First-principles data

We ran DFT-r2SCAN on tetragonal CsCaBi [P4/nmm] and found that its calculated bandgap is 1.52 eV. When trigonal LaFe2O6 [P-31m] is calculated with DFT-r2SCAN, the in-plane strain for the best simple symmetry-conserving match to the nickel (111) substrate is 0.3 %. We ran DFT-r2SCAN on Heusler Ni2MnSn [Fm-3m] and found that its net spin moment is 1.11 Bohr magnetons per atom. In the lab, it shows a saturation moment per atom of 1.02 μB. We ran DFT-r2SCAN on trigonal La2Co15Br2 [P-3] (remark: the magnetic order is undecided) and found that its maximum local magnetic moment is 1.99 Bohr magnetons, its magnetization is 0.96 T, its Fermi-level spin polarization magnitude is 48 % and its min(E_non-FM) − EFM is 0.0 meV per magnetic atom. When tetragonal CsMnCl4 [P4/mmm] is calculated with r2SCAN+U+rVV10, the maximum local magnetic moment is 3.86 Bohr magnetons, the magnetization is 0.26 T, the Fermi-level spin polarization magnitude is 100 % and the min(E_non-FM) − EFM is 7 meV per magnetic atom. When Mn5Ir2PtTe2 [P4/nmm] is calculated with DFT-PBE, the V/N is 19.3 Å³/atom. When alpha-yttrium fluorosulfide is calculated with DFT-r2SCAN, the epitaxial strain on silicon (001) at the optimal symmetry-conserving lattice match is 1.8 %, the smallest commensurate supercell area on Si(001) with at most 2% strain is 15 Å² and the misfit strain for the best simple lattice match to Si(001) is 1.8 %. When tetragonal Mn3Ni4Ga [P4/mmm] is calculated with DFT-r2SCAN, the calculated bandgap is 0.00 eV. We ran DFT-r2SCAN on SrSi(BO3)2 [I-42d] and found that its V/N is 12.0 Å³/atom. When tetragonal La2Mn2O3Se2 [I4/mmm] is calculated with DFT-HSE06, the volumetric mass density is 6.06 g/cm3. When CuNi3O4 [P4/mmm] is calculated with DFT-r2SCAN, the volumetric mass density is 6.93 g/cm3, the cohesive energy (E_coh) is 4.66 eV/atom and the density of states at the Fermi energy is 0.177 per eV per atom. We ran DFT-r2SCAN on KMn4Ru2Te2 [I4/mmm] and found that its formation energy per atom is -0.44 eV/atom. We ran DFT-r2SCAN on KMnTe2 [I-4m2] and found that its maximum local magnetic moment is 4.15 Bohr magnetons, its magnetization is 0.35 T, its Fermi-level spin polarization magnitude is 100 % and its min(E_non-FM) − EFM is 33 meV per magnetic atom. When tetragonal Li2BaCl4 [I422] is calculated with DFT-HSE06, the calculated direct band gap is 6.61 eV. We ran DFT-r2SCAN on tetragonal Mn2Ni3Ge [I4/mmm] and found that its calculated bandgap is 0.00 eV. We ran PBEsol+DMFT at 600 K with a fixed double counting on tetragonal Y2Mn2GaSi [P4mm] (double counting: fixed, kelvin: 600) and found that its magnetic-ion character at the poorer band edge in DMFT, set to 0 if gapless or if a wide band determines the gap is 0.0 %. When cubic lanthanum aluminate is calculated with DD-r2SCANH with spin-orbit coupling, the calculated bandgap is 5.76 eV. In the lab, LaAlO3 (R-3c) shows a band gap of 5.6 eV (single crystal, optical measurement). We ran DFT-r2SCAN on tetragonal RaFe2As2 [I4/mmm] and found that its maximum local magnetic moment is 2.94 Bohr magnetons, its magnetization is 0.00 T, its Fermi-level spin polarization magnitude is 0.0 % and its min(E_non-FM) − EFM is -301 meV per magnetic atom. When rhombohedral cuprous chromite [R-3m] is calculated with PBE+U, the volumetric mass density is 5.39 g/cm3. We ran DFT-r2SCAN on Cu2MnAl-type Mn2CoAl and found that its volumetric mass density is 6.28 g/cm3, its cohesive energy (E_coh) is 4.01 eV/atom and its density of states at the Fermi energy is 0.36 per eV per atom. We ran DFT-r2SCAN on alpha-HoSF and found that its volumetric mass density is 7.52 g/cm3 and its energy above the convex hull of competing phases is -15 meV atom⁻¹. As measured, HoSF (P4/nmm) has a density of 7.46 g/cm³ (tetragonal PbFCl type, X-ray density). We ran DFT-r2SCAN on B31 manganese phosphide and found that its formation energy per atom is -0.56 eV/atom. In experiments on MnP (Pnma), the formation enthalpy is -0.499 eV/atom (298 K). We ran r2SCAN+U on tetragonal sodium ferrite [I-42d] and found that its V/N is 13.4 Å³/atom. Measurements on NaFeO2 (Pna21) find a volume of 13.60 Å³/atom (diffraction). We ran DFT-r2SCAN on monoclinic Sr-122 [P2/c] and found that its maximum local magnetic moment is 3.10 Bohr magnetons, its magnetization is 0.00 T, its Fermi-level spin polarization magnitude is 0.0 % and its min(E_non-FM) − EFM is -148 meV per magnetic atom. When SrFe2As2 (orthorhombic (low temperature), Fmmm) is measured, the ordered moment is 0.94 μB (single crystal, for Fe, neutron diffraction).